Compound, Space group, Case, Method, Remark, Result, expt.
defect chalcopyrite CdIn2Te4, I-4, -, an optimally tuned hybrid with spin-orbit coupling, -, calculated E_gap 1.59 eV, "band gap 1.2 eV (295 K, photocurrent spectroscopy)"
RhCuAl2, Cmme, -, r²SCAN, -, V/N 13.2 Å³ per atom, -
Ni31Si, I4/mmm, -, r²SCAN, -, incompressibility 220 GPa, -
MgGa2SiN4, I-42m, -, r²SCAN, -, shear modulus of elasticity 111 GPa; E 280 GPa, -
In8Te12S3, C2/c, -, r²SCAN+rVV10, -, D_calc 5.69 g cm⁻³; E_compound − E_competing phases -12 meV atom⁻¹; cohesive energy 3.09 eV atom⁻¹, -
calcium pyroniobate, Fd-3m, -, r²SCAN, -, calculated E_gap 1.98 eV, Ca2Nb2O7 (phase not stated): band gap 4.3 eV (powder)
MgCd3Te4, P-43m, hydrogen interstitial, "r²SCAN+rVV10, against HSE06's band edges", -, energy separation between the deepest defect level and the nearest band edge 0.86 eV; donor transition level below the conduction band minimum 0.86 eV; EA − EV 1.14 eV; formation energy of interstitial H⁺ with the Fermi level at the valence band maximum 1.07 eV, -
MnSn2I6, P-31m, -, optB88-vdW, -, calculated minimum direct band gap 1.72 eV; calculated energy gap including spin-orbit interaction 1.58 eV, -
BaSr2(PO4)2, R3m, -, HSE06, -, V/N 13.7 Å³ per atom, -
Zr4Cu3, I4/mmm, (110) surface, r²SCAN, "on (110), with the saddle 0.99 eV below the gas", r2SCAN activation energy for H2O dissociation from the gas phase 0.00 eV, -
Gd2PdAl3, P2_1/m, -, r²SCAN, -, shear modulus of elasticity 40 GPa; E 104 GPa, -
Hf3TiO8, I-42m, -, r²SCAN, -, ε_STH − ε_VBM 1.71 eV; EST (hole) 0.51 eV; O-centered hole polaron level depth 1.71 eV, -